PdBr2 [Pnnm] was studied in DFT (r2SCAN), where its calculated bandgap equals 0.9 eV.

fluorite-type PtSn2 [No. 225] was studied in DFT (r2SCAN), where its average volume per atom equals 23 Å3/atom. In experiments on it, the volume is 22.19 Å³/atom (diffraction).